Simulation summary

DFT-PBEsol run on KNa3I4 (Cmmm) finished: compression modulus = 16 GPa
HSEsol run on Pd-Pt compound Pd₅Pt (#189) finished: theoretical band gap Eg = 0.00 eV
PBEsol+DMFT run on δ′-Ti₂N finished: largest paramagnetic-state d-shell local moment at long times = 0.082 μB, maximum equal-time d-shell moment = 1.558 μB, m*/m_band = 1.196
PET-OMat-S (machine-learned potential) run on Sn₂SiGe₂ (#160) finished: ΔHf = 0.11 eV/atom
vdW-DF-cx run on L12-ordered CoPt₃, -1% equibiaxial strain in (110) finished: volume = 14.1 Å³ per atom; vs measured: unstrained CoPt3 (Pm-3m): volume = 14.06 Å³/atom (diffraction)
vdW-DF3-opt1 run on La2Cu2AlGa5 (Amm2), +2.4% uniaxial strain along [001] finished: theoretical band gap Eg = 0.00 eV
evGW0@r²SCAN run on Mg2HgZn2Te5 (I-4m2) finished: theoretical minimum direct energy gap = 2.189 eV
r²SCAN+rVV10 run on HfZr₂S₃Se₃ (#8), -0.8% equibiaxial strain in (001) finished: hole effective mass mh* harmonically averaged over directions = 0.317 mₑ
MACE-MPA-0 (machine-learned potential) run on Tl2BiO5 (C2/c) (remark: without LO-TO splitting) finished: ω_max(Γ) = 483 cm^-1
BEEF-vdW run on Sr-Zn-In compound Sr₆ZnIn (#65) finished: ΔHf = -0.17 eV/atom
DFT (LDA) run on Pd3In (Pm-3m) finished: D(E) averaged from about 0.2 eV below to about 0.2 eV above EF = 0.808 states/eV per atom, average electron speed at the Fermi level = 3.619 10⁵ m/s, shear modulus (VRH average) = 50.62 GPa, E_VRH = 139.6 GPa, stiffness matrix element C11 = 224.8 GPa, stiffness matrix element C12 = 174.4 GPa
DFT-PBEsol run on rubidium manganese bromide (Rb₂MnBr₄) (#139) (remark: not the ground state) finished: compression modulus = 19 GPa
BLYP run on LaTlSeTe (#160) finished: hole effective mass mh* harmonically averaged over directions = 0.416 mₑ, shear modulus (VRH average) = 13.69 GPa, E_VRH = 34.26 GPa, stiffness matrix element C11 = 49.18 GPa, stiffness matrix element C12 = 15.06 GPa
hybrid DFT (HSE06) run on Pb4Cd2Te5Se (C2/m) finished: volume = 31.7 Å³ per atom
BEEF-vdW run on Mg-V-Ni compound Mg₃VNi₄ (#166), ε_[112̄0] = -0.8%, uniaxial finished: D(E) averaged from about 0.2 eV below to about 0.2 eV above EF = 0.808 states/eV per atom
DFT-PBEsol run on LiOH (R3m) finished: volume = 7.5 Å³ per atom; vs measured: LiOH (P4/nmm): volume = 9.08 Å³/atom (diffraction)
SCAN+rVV10 run on manganese mercury telluride (MnHgTe₂) (#166), ++−− spin pattern finished: D(E) averaged from about 0.4 eV below to about 0.4 eV above EF = 0.442 states/eV per atom, largest atomic spin magnetic moment = 3.543 μB
DFT (LDA) run on Mn-Fe-Pt compound Mn₃FePt₂ (#123) (remark: doubtful: it includes the strain energy of another functional's geometry) finished: ΔHf = 0.05 eV/atom
hybrid DFT (HSE06) run on ruthenium germanide (RuGe₂) (#64) finished: ΔHf = -0.15 eV/atom
DFT-PBEsol run on Pb₄SSe₃ (#65) finished: min. optical phonon freq. at Γ (imag. as negative) = 23.96 cm^-1
DD-PBE0 run on post-perovskite MgGeO₃ (#63) finished: theoretical minimum direct energy gap = 5.643 eV; vs measured: MgGeO3 (Pbca): optical gap = 5.68 eV (polycrystal, 295 K, diffuse reflectance)
DFT-PBEsol run on titanium nitride (Ti₄N₅) (#87), applied [110]–[001] shear of +5.4% finished: D(E) averaged from about 0.2 eV below to about 0.2 eV above EF = 0.224 states/eV per atom, strain energy = 14.86 meV atom⁻¹, shear stress τ = 8.773 GPa
PET-OMAD-S (machine-learned potential) run on V-Ga-Al compound V₃Ga₃Al₂ (#47) finished: shear modulus (VRH average) = 72.76 GPa, E_VRH = 185.1 GPa, Poisson's ratio from the Hill-averaged bulk and shear moduli = 0.272, vL (polycrystal) = 6.124 km/s, transverse sound velocity vt of the polycrystalline aggregate = 3.426 km/s, θD^el = 471.9 K
TPSS run on Mg₂Zn₂SiGeO₈ (#8), at 16 GPa finished: hole effective mass mh* harmonically averaged over directions = 1.674 mₑ